HSE06 hybrid DFT gives KHg2ScO4 in C2/m a computed E_g (direct) of 3.49 eV.
HSE06 hybrid DFT predicts that ZnGeN2 (zinc germanium nitride) in Pmc2_1 has a computed E_g (direct) of 2.73 eV. In experiments on ZnGeN2 (orthorhombic, Pna21), the band gap is 3.3 eV (direct).
r2SCAN+rVV10 predicts that RbGeBr3 in R3m has a computed E_g (direct) of 0.94 eV.
HSE06 hybrid DFT gives hexagonal lanthanum hydroxide a computed E_g (direct) of 5.37 eV, a calculated density of 4.39 g cm⁻³ and an energy relative to competing phases of -28 meV per atom. Measurements on it find a density of 4.445 g/cm³ (hexagonal).
HSE06 hybrid DFT predicts that PbSb2S4 in R-3m has a computed E_g (direct) of 0.96 eV. Experimentally, PbSb2S4 (zinkenite, F5_6 orthorhombic, Pnma) has a band gap of 1.13 eV (300 K, photoconductivity spectra).
r2SCAN meta-GGA predicts that CaLiCl3 in R3c has a computed E_g (direct) of 6.60 eV.
HSE06 hybrid DFT predicts that Hg3Se2Cl2 in I2_13 has a computed E_g (direct) of 2.96 eV. Experimentally, it has a band gap of 3.2 eV (diffuse reflectance).
HSE06 hybrid DFT predicts that BiAgK2 in Cmcm has a computed E_g (direct) of 1.65 eV.